DFT results

According to GW (G0W0 from PBE), HfTiI8 (No. 3) has a theoretical minimum vertical band gap of 2.658 eV.

According to GGA-PBE, RhPt2Ni (No. 156) has a magnetic moment of 0.52 μ_B/atom.

At the rigid-ion Morse (force field) level, BaCaTi2O6 (No. 225) ((110) in-plane biaxial strain of +2%) (remark: without LO-TO splitting) shows an ω_max(Γ) of 812 cm^-1.

According to GFN1-xTB (tight binding), GeSi3 (No. 160) (remark: without LO-TO splitting) has an ω_max(Γ) of 442 cm^-1. As measured, Si0.75Ge0.25 (diamond-type random alloy, Fd-3m) has a highest zone-centre phonon of 502 cm⁻¹ (film, 300 K, Raman scattering).